GW (G0W0@PBE) gives matlockite PbFCl a calculated smallest direct gap of 4.776 eV. When it is measured, the band gap is 5.2 eV (single crystal, reflection spectroscopy).

PBE0 gives In6P2AsSb3 [Pmm2] a calculated smallest direct gap of 1.124 eV.